Calculated properties

BEEF-vdW run on rock-salt TaC (space group #225) finished: E_form = -0.57 eV/atom [expt.: formation enthalpy = -146.5 kJ/mol (298 K)]
BEEF-vdW run on seligmannite PbCuAsS3 finished: E_form = -0.33 eV/atom
r2SCAN, corrected for spin-orbit coupling run on chalcopyrite LiGaTe2 finished: E_form = -0.74 eV/atom
RPBE run on orthorhombic SrPbO3 (space group #62) finished: E_form = -1.55 eV/atom [expt.: formation enthalpy = -949.4 kJ/mol (powder, 298.15 K, isoperibol solution calorimetry in 6M HCl)]
GGA-PBE run on calcite-type CoCO3 finished: E_form = -1.09 eV/atom [expt.: formation enthalpy = -172.8 kcal/mol, or -1.499 eV/atom]
HSE06, corrected for spin-orbit coupling run on δ-CsPbI3 (space group #62) finished: E_form = -1.09 eV/atom [expt.: formation enthalpy = -538.9 kJ/mol (solution calorimetry in DMSO)]
HSE06 run on antifluorite K2Se (space group #225) finished: E_form = -1.21 eV/atom [expt.: formation enthalpy = -372.6 kJ/mol]
HSE06 run on In1 Rb1 S2 (space group #15) finished: E_form = -1.08 eV/atom